Crystal, Symmetry, Case, Theory, Remark, Result, measured
monoclinic In₃PAsSb, Pm, +2% biaxial strain in the (001) plane, r²SCAN, -, elastic strain energy 8.132 meV per atom; ⟨σ∥⟩ (tension positive) 2.146 GPa, -
CrI2, Cmc21, -, HSE06+D3, -, GH 7.06 GPa; E_Hill 17.74 GPa; largest atomic spin magnetic moment 3.788 Bohr magnetons; ν (Hill average) 0.257, "ordered moment = 2.95 μB (for Cr, 8 K, time-of-flight neutron powder diffraction)"
B2 W₀.₅Mo₀.₅, -, +1% biaxial strain in the (001) plane, PBEsol, -, density of states N(E) averaged over approximately EF ± 0.2 eV 0.529 states/eV per atom; mean carrier speed at the Fermi energy 6.277 10⁵ m/s; elastic strain energy 5.244 meV per atom; ⟨σ∥⟩ (tension positive) 5.644 GPa, -
tetragonal Ga₃Ni₁₂Ir, P4/mmm, -, r²SCAN, -, magnetic moment per atom 0.31 μB per atom, -
delafossite CuScO2, R-3m, -, HSE06, -, V/N 12.8 Å^3/atom, volume = 12.75 Å³/atom (diffraction)
rhombohedral Al₃Fe₃Si, R-3m, -, optB86b-vdW, doubtful: it includes the strain energy of another functional's geometry, E_f -0.34 eV atom⁻¹, -
orthorhombic SnTiAgS₄, Imma, -, PBEsol, -, density of states N(E) averaged over approximately EF ± 0.4 eV 0.324 states/eV per atom, -
tetragonal Tl₂SeCl₄Br₂, I4/mmm, -1.5% biaxial strain in the (001) plane, r²SCAN, -, V/N 28.1 Å^3/atom, -